{"formula": "Ge2SiN4", "sg": "Cc", "case": "neutral Ge-site vacancy (site 1 of 2), 28-atom cell, from the pure elements", "xc": "SevenNet-l3i5 (machine-learned potential)", "formation energy [eV]": 8.1}
{"formula": "ordered Li3Sb0.5As0.5", "sg": "R-3m", "xc": "SevenNet-0 (machine-learned potential)", "volume [Å³ per atom]": 16}
{"formula": "CrFe2(10-10) slab", "sg": "P-3m1", "case": "13.7 Å film", "xc": "PBEsol", "work function [eV]": 4.6}
{"formula": "ordered W0.5Mo0.5Se2", "sg": "Pmmn", "case": "nanosheet, 1 layer", "xc": "rev-vdW-DF2", "calculated smallest direct gap [eV]": 1.525, "experiment": "bulk W0.5Mo0.5Se2 (alloy, P63/mmc): smallest direct gap = 1.6 eV (80 K, reflectance)"}
{"formula": "ordered Ge0.5Si0.5O2", "sg": "P2_1", "case": "neutral O-site vacancy (site 3 of 4), 24-atom cell, from the pure elements", "xc": "PBE+D3", "remark": "doubtful: it includes the strain energy of another functional's geometry", "formation energy [eV]": 3.8}
{"formula": "In3P2As", "sg": "P3m1", "case": "neutral As vacancy, 24-atom cell, from the pure elements", "xc": "SevenNet-l3i5 (machine-learned potential)", "formation energy [eV]": 2.2}
{"formula": "IrPt3Si4", "sg": "Pm", "case": "Co substituting for Ir, 1 in 4", "xc": "r2SCAN", "density of states within about 0.4 eV of the Fermi level [states/eV per atom]": 0.222}
{"formula": "2H-zinc monoselenide(10-10) slab", "case": "10.5 Å film", "xc": "HSE06", "calculated band gap [eV]": 2.7, "experiment": "bulk ZnSe (wurtzite, P63mc): band gap = 2.8 eV (300 K, direct)"}
{"formula": "ordered Hf0.5Zr0.5", "sg": "P-6m2", "xc": "PET-MAD-S 1.6 (machine-learned potential)", "volume [Å³ per atom]": 23}
{"formula": "HfSSe", "case": "neutral Hf-site vacancy in a sheet, 36-atom cell", "xc": "PBE", "remark": "doubtful", "electron affinity [eV]": 6.1}
{"formula": "Ru (elemental ruthenium)", "case": "(10-10) face, 7.0 Å film", "xc": "LDA", "density of states within about 0.2 eV of the Fermi level [states/eV per atom]": 1.378}
{"formula": "BaSrZnTeO6", "sg": "F-43m", "xc": "MACE-MPA-0 (machine-learned potential)", "formation energy [eV per atom]": -2.1}
{"formula": "Ir2NiSi6(100) slab", "sg": "I4/mmm", "case": "7.9 Å film", "xc": "vdW-DF-cx", "remark": "doubtful: it includes the strain energy of another functional's geometry", "surface energy [J/m²]": 1.8}
{"formula": "rock salt zirconium(IV) carbide(110) slab", "case": "9.9 Å film", "xc": "PBE", "density of states within about 0.2 eV of the Fermi level [states/eV per atom]": 0.328}
{"formula": "Ti2N2O", "sg": "Cmc21", "case": "(110) surface, 15.4 Å film", "xc": "PBEsol", "electron affinity [eV]": 2.6}
{"formula": "In3Al2P3As2(010) slab", "sg": "Cm", "case": "4.1 Å film", "xc": "HSE06@PBE", "calculated smallest direct gap [eV]": 2.615}
{"formula": "ordered Zr0.25Ti0.75N", "sg": "Cmmm", "case": "Mo substituting for Zr, 1 in 4", "xc": "PBE", "density of states within about 0.4 eV of the Fermi level [states/eV per atom]": 0.414}
{"formula": "Mo (molybdenum)", "case": "(111) face, 3.6 Å film", "xc": "LDA", "density of states within about 0.2 eV of the Fermi level [states/eV per atom]": 1.838}
{"formula": "FeTi2S4(110) slab", "sg": "C2/m", "case": "9.5 Å film", "xc": "RPBE", "remark": "doubtful", "density of states within about 0.2 eV of the Fermi level [states/eV per atom]": 0.678}
{"formula": "HgTe (mercury(II) telluride)", "case": "(110)-oriented film, about 7 Å thick", "xc": "PBEsol+D3(BJ)", "ionization energy [eV]": 5.0}
{"formula": "NbWSe4", "sg": "P-6m2", "case": "neutral antisite Se on the W sublattice, under -2.4% of biaxial strain in the (0001) plane, 24-atom cell", "xc": "LDA", "density of states within about 0.4 eV of the Fermi level [states/eV per atom]": 0.586}
{"formula": "Fe3Ge", "case": "(111)-oriented film, about 8 Å thick", "xc": "PBE", "magnetic moment [μB per atom]": 1.7}
{"formula": "SrAg2Si2", "sg": "I4/mmm", "case": "neutral antisite Ag on the Si sublattice, 25-atom cell, from the pure elements", "xc": "RPBE+D3", "remark": "doubtful: it includes the strain energy of another functional's geometry", "formation energy [eV]": 0.6}
{"formula": "MgSnGeSiN4", "sg": "P1", "xc": "PBE", "remark": "doubtful", "electron effective mass [electron masses]": 0.83}
{"formula": "NbW", "sg": "Cmmm", "case": "(100) surface, 8.0 Å film", "xc": "PBEsol", "density of states within about 0.2 eV of the Fermi level [states/eV per atom]": 0.995}
{"formula": "Li4Ge4Ta3NbO20", "sg": "Pm", "xc": "SevenNet-l3i5 (machine-learned potential)", "shear modulus (Hill average) [GPa]": 46.58, "Young's modulus (Hill average) [GPa]": 120.8, "highest zone-centre vibration of the computed cell [cm⁻¹]": 914.7, "energy of mixing from LiGeNbO5 and LiGeTaO5 in the Pnma structure [meV/atom]": 0.613}
{"formula": "orthorhombic disilver sulfate(001) slab", "sg": "Fddd", "case": "12.3 Å film", "xc": "LDA", "remark": "doubtful: it includes the strain energy of another functional's geometry", "surface energy [J/m²]": 0.7}
{"formula": "FePdNi2", "sg": "I4/mmm", "xc": "MACE-MPA-0 (machine-learned potential)", "shear modulus (Hill average) [GPa]": 79.77, "Young's modulus (Hill average) [GPa]": 209.2, "elastic constant C11 [GPa]": 237.7, "elastic constant C12 [GPa]": 151.4, "elastic constant C13 [GPa]": 155.2, "elastic constant C33 [GPa]": 268.6}
{"formula": "MoP (molybdenum monophosphide)", "sg": "P6_3/mmc", "case": "(10-10) face, 14.0 Å film", "xc": "r2SCAN", "work function [eV]": 4.9}
{"formula": "Fe2CoNiB4", "sg": "Pm", "xc": "r2SCAN", "remark": "doubtful", "density of states within about 0.4 eV of the Fermi level [states/eV per atom]": 0.456, "spin polarisation near the Fermi level [%]": -13.26, "largest spin moment on one atom [μB]": 1.743}
{"formula": "α-mercury diiodide", "case": "nanosheet, 2 layers", "xc": "GLLB-SC", "electron effective mass [electron masses]": 0.32}
{"formula": "BiSb3STe3Se2", "sg": "Cm", "xc": "MACE-MPA-0 (machine-learned potential)", "remark": "doubtful: it includes the strain energy of another functional's geometry", "energy of mixing from BiSb3STe5 and BiSb3SSe5 in the Cm structure [meV/atom]": 17.95}